1. TiPb9O11 [No. 75], (001) biaxial strain, ε = -0.75%: PET-OMat-S+D3(BJ) (machine-learned potential) V/N 18.5 Å^3/atom
2. Pt2Si [I4/mmm]: PET-OMAD-S (machine-learned potential) (remark: doubtful) V/N 15.2 Å^3/atom [measured: volume 15.49 Å³/atom (diffraction)]